- CoMn2Ni in Pmmm, no. 47, under biaxial strain of +1% in the (001) plane: DFT (PBEsol) D(E) averaged from about 0.4 eV below to about 0.4 eV above EF 1.280 states/eV per atom, maximum spin magnetic moment on a single atom 2.116 μ_B, strain energy Es 3.108 meV atom⁻¹, mean in-plane normal stress in the tension-positive convention 4.651 GPa
- AlGaN2O8 in C2, no. 5, under biaxial strain of +0.8% in the (001) plane: HSE06@PBE calculated bandgap 6.22 eV
- Fe3CoNi2 in C2/m, +2% uniaxial strain along [001]: DFT (PBE) a-axis lattice constant 7.871 Å, cell length b 3.552 Å, lattice parameter c 5.104 Å, volumetric mass density 8.362 g cm⁻³, average nearest-neighbor distance 2.495 Å, d_min(Ni–first shell) 2.496 Å
- TaHfN2 in P4/mmm: SCAN (remark: doubtful: it includes the strain energy of another functional's geometry) ΔHf -1.43 eV atom⁻¹
- C2N3Nb2W3 in P-6m2, no. 187: RPBE D(E) averaged from about 0.2 eV below to about 0.2 eV above EF 0.266 states/eV per atom
- Al2C3Ti5 MAX phase, under biaxial strain of -0.5% in the (10-10) plane: DFT (PBEsol) lattice parameter c 47.97 Å, volumetric mass density 4.270 g cm⁻³, average nearest-neighbor distance 2.235 Å, d_min(C–first shell) 2.053 Å, maximum first-shell bond length around carbon 2.176 Å, ε⊥ (normal to the (10-10) plane) 0.218 % [measured: unstrained Al2C3Ti5 (R-3m): a = 3.064, c = 48.23 Å (powder, X-ray diffraction)]
- Co2NiSi6 in P-3m1, no. 164: DFT-LDA D(E) averaged from about 0.2 eV below to about 0.2 eV above EF 0.236 states/eV per atom
- copper(II) sulfide (CuS) in P42/mmc, no. 131, uniaxially strained by +1.5% along [110]: r2SCAN+D4 D(E) averaged from about 0.2 eV below to about 0.2 eV above EF 0.382 states/eV per atom, average vF 6.337 10⁵ m/s, strain energy Es -0.042 meV atom⁻¹, uniaxial stress σ (positive in tension) -0.046 GPa
- face-centered cubic aluminum, under biaxial strain of +1% in the (001) plane: MEAM (force field) strain energy Es 0.740 meV atom⁻¹, mean in-plane normal stress in the tension-positive convention 0.901 GPa
- C2LiNa in Imm2, no. 44: SevenNet-l3i5 (machine-learned potential) ΔHf 0.11 eV atom⁻¹
- As2CCa3Ti in P-6m2, no. 187: PW91 D(E) averaged from about 0.2 eV below to about 0.2 eV above EF 1.052 states/eV per atom
- titanium monoselenide (TiSe) in P63/mmc, no. 194: DFT (PBEsol) ΔHf -1.20 eV atom⁻¹ [measured: TiSe (phase not stated): formation enthalpy -222 kJ/mol (298.15 K, provisional value, uncertainty 42 kJ/mol, phase homogeneity range uncertain, calorimetry)]